Computed values

[DFT-PBEsol] Ge3Si3N8 (#6), -2% equibiaxial strain in (001): computed electronic band gap = 3.38 eV
[rSCAN] Cs3RbCl4 (#65), ordered, space group Cmmm, 33% unlike pairs: computed electronic band gap = 5.52 eV
[PBE0] Pb2GeSe3 (#164): computed electronic band gap = 0.89 eV
[r²SCAN+SOC] LaIrSi3 (I4mm), -2% biaxial strain in the (001) plane: computed electronic band gap = 0.00 eV [measured: unstrained LaIrSi3 (I4mm): band gap 0 eV (a metal, no gap)]
[DFT-PBEsol] TiPdZn2 (#123), +1.6% equibiaxial strain in (100), other strain components zero: computed electronic band gap = 0.00 eV
[DFT-PBE] Mg2LaPd9 (R-3m): computed electronic band gap = 0.00 eV
[DFT-PBEsol] Zn2SSe (P3m1), +1.5% uniaxial strain along [11-20]: computed electronic band gap = 1.32 eV
[DFT-PBE] AgNi4In (P-6m2): computed electronic band gap = 0.00 eV
[GW (G₀W₀@PBEsol)] Ga3P2Sb (#119), -4.5% equibiaxial strain in (110): computed electronic band gap = 0.81 eV [measured: Ga3P2Sb (alloy, F-43m): band gap 1.65 eV (film)]
[DFT-PBEsol] WC-type CrC (P-6m2), -3% biaxial strain in the (0001) plane: computed electronic band gap = 0.00 eV
[WC] Pb2SSe (#166) (remark: doubtful: the gap is so narrow that the bands may be crossed or inverted): computed electronic band gap = 0.12 eV [measured: PbS0.5Se0.5 (alloy, Fm-3m): band gap 0.33 eV (300 K)]
[DFT (LDA)] WMo2Si6 (#21), uniaxial [010] strain of -0.8%: computed electronic band gap = 0.00 eV